At the rVV10 level, C₄H₄N₈O₂ [P2₁/c] (at a pressure of 6 GPa) shows a mean atomic volume of 8.3 A^3/atom. In the lab, C4H4N8O2 (P21/c) at ambient pressure shows a volume of 10.03 Å³/atom (153 K, diffraction).
According to SevenNet-0 (machine-learned potential), AcFeO₆Br [P312] (remark: without LO-TO splitting) has an ω_max(Γ) of 579 cm^-1.
At the HSE06 level, TiNb₃CN₃ [P3m1] (under biaxial strain of -0.8% in the (0001) plane) shows a D(E) averaged from about 0.2 eV below to about 0.2 eV above E_F of 0.311 states/eV per atom.
According to PBEsol, Sc₂Co₃Fe [P6₃/mmc] has a Debye temperature from elastic wave velocities of 407.4 K.
According to rVV10, MoF6 [R-3] has a theoretical lowest direct bandgap of 3.996 eV.
According to rVV10, P [R3̄m] has a hole eff. mass (directional harmonic avg.) of 1.417 mₑ. Experiment gives P (black phosphorus, Cmce) a hole mass of 0.238 m_e (single crystal, cyclotron mass, field perpendicular to ac plane, 10.4 meV, cyclotron resonance).
At the PBEsol level, Tl₂Cu₂SnSe₄ [C2/m] shows a D(E) averaged from about 0.2 eV below to about 0.2 eV above E_F of 0.294 states/eV per atom.
At the LDA level, NaCaSbCl₆ [P312] (remark: doubtful) shows a hole eff. mass (directional harmonic avg.) of 1.605 mₑ.
At the PBEsol level, PbAgTeF [P4/nmm] (remark: without LO-TO splitting) shows an ω_max(Γ) of 225 cm^-1.
At the r2SCAN level, LiMgRh₈Zn₂Ga₄ [I4/mmm] shows a lattice parameter along the a axis of 5.976 angstrom, a unit-cell parameter c of 12.01 angstrom, a density of 9.792 g/cm3 and a ⟨d_NN⟩ of 2.583 angstrom.
According to rev-vdW-DF2, V₂Se [P4/nmm] (+1.6% uniaxial strain parallel to [001]) has a D(E) averaged from about 0.2 eV below to about 0.2 eV above E_F of 0.852 states/eV per atom, a strain energy per atom of 0.855 meV per atom and a uniaxial stress (+ tensile, − compressive) of 1.018 GPa.
At the rVV10 level, Nb2ZrSe6 [C2/m] shows a mean atomic volume of 24.3 A^3/atom.